BaSr2Lu4O9 (space group R3) by r²SCAN -> formation energy -3.54 eV per atom
ordered Mg$_{0.5}$Cd$_{0.5}$S$_{0.5}$Te$_{0.5}$ (space group R3m), Ag at the Cd position (next to 1 S and 3 Te), 1 in 8 by r2SCAN+rVV10 (remark: doubtful: the moment doesn't fit the electron count, so bands are partly filled on this k-mesh) -> net spin moment of the cell 0.556 μB, largest spin moment on one atom 0.100 μB
Ge$_9$C(100) surface (space group Imm2), 5.8 Å film by vdW-DF2 (remark: doubtful: it includes the strain energy of another functional's geometry) -> surface energy 0.65 J/m²
Fr$_4$OCl$_2$(100) surface (space group I4/mmm), 11.6 Å film by r2SCAN+D4 -> electron affinity 1.09 eV
MoTlOCl$_4$, 2D sheet by PBEsol (remark: doubtful) -> theoretical widest gap near the Fermi level 0.631 eV
PbSnTe2 (space group Amm2), sheet, 2 layers by rev-vdW-DF2 -> theoretical smallest direct gap 0.675 eV
ordered Cs$_3$PSe$_{2.5}$S$_{0.5}$ (space group Cm) by PBEsol -> energy of mixing from Cs3PS3 and Cs3PSe3 in the R3m structure 0.899 meV/atom
rocksalt lead(II) selenide, Pt at the Pb position, 1 in 16 by r2SCAN+rVV10 (remark: doubtful: the moment doesn't fit the electron count, so bands are partly filled on this k-mesh) -> net spin moment of the cell 0.985 μB, largest spin moment on one atom 0.298 μB
Sc2BiS (space group R-3m), (11-20) surface, 5.7 Å film by HISS (remark: doubtful: it includes the strain energy of another functional's geometry) -> surface energy 0.86 J/m²
RbAuS$_2$O$_8$ (space group P$\bar{1}$), neutral missing O atom (site 1 of 4), 36-atom cell, from the pure elements by SevenNet-0 (machine-learned potential) -> formation energy 1.55 eV
UOs$_3$B$_2$ (space group P6/mmm), Ir at the Os position, 5.56% Ir by r²SCAN -> density of states within about 0.4 eV of the Fermi level 0.589 states/eV per atom, spin polarisation near the Fermi level 30.14 %, net spin moment of the cell 6.968 μB, largest spin moment on one atom 1.666 μB
ordered W$_{0.5}$Mo$_{0.5}$ (space group R3) by PBEsol -> density of states within about 0.4 eV of the Fermi level 0.549 states/eV per atom
Rb$_2$Ag$_4$S$_3$ (space group C2/m), As at the S position (site 2 of 3), 1 in 12 by PBEsol -> substitution energy 1.54 eV
CaTiSb$_2$ (space group R$\bar{3}$m) by HSE06 -> density of states within about 0.4 eV of the Fermi level 0.257 states/eV per atom
Zr$_3$MnAl$_3$Si$_2$ (space group P$\bar{6}$2m) by PBEsol -> elastic constant C33 242.5 GPa, elastic constant C44 121.7 GPa, Poisson's ratio (Hill average) 0.235, longitudinal speed of sound in a polycrystal 6.992 km/s, transverse speed of sound in a polycrystal 4.117 km/s, elastic Debye temperature 535.4 K
Sc$_2$NiIn (space group P4/mmm) by PBEsol -> formation energy -0.51 eV per atom
W4MoS7Se3 (space group Cm), sheet, 1 layer by rVV10 (remark: doubtful) -> electron affinity 4.12 eV
LaAgPb(11$\bar{2}$0) surface (space group P6$_3$mc), 7.3 Å film by SOGGA (remark: doubtful: it includes the strain energy of another functional's geometry) -> surface energy 1.11 J/m²
chalcopyrite cadmium tin diarsenide (space group I$\bar{4}$2d), Co at the Sn position, 1 in 8 by HISS -> theoretical widest gap near the Fermi level 0.338 eV, theoretical gap between filled and empty levels 0.000 eV, net spin moment of the cell 1 μB, largest spin moment on one atom 2.166 μB; vs experimental value: undoped CdSnAs2 (chalcopyrite, I-42d): band gap = 0.26 eV (0 K)
MoNi$_7$ (space group P$\bar{6}$m2), neutral missing Ni atom (site 1 of 3), 24-atom cell by HSEsol -> density of states within about 0.4 eV of the Fermi level 0.630 states/eV per atom
orthorhombic silver aluminum oxide, Y at the Ag position, 1 in 8 by r2SCAN0 (remark: doubtful) -> theoretical widest gap near the Fermi level 1.933 eV; vs experimental value: undoped AgAlO2 (Pna21): band gap = 2.83 eV
SiTe$_2$ (silicon ditelluride) (space group P4$_1$2$_1$2) by r²SCAN -> formation energy -0.02 eV per atom
Sr2Ir3CuGa4 (space group P-4m2), neutral H interstitial, 30-atom cell by BEEF-vdW -> density of states within about 0.4 eV of the Fermi level 0.458 states/eV per atom
WPd$_{12}$In$_3$ (space group P4/mmm), neutral antisite In on the Pd sublattice (site 1 of 5), 32-atom cell by rev-vdW-DF2 -> density of states within about 0.4 eV of the Fermi level 0.549 states/eV per atom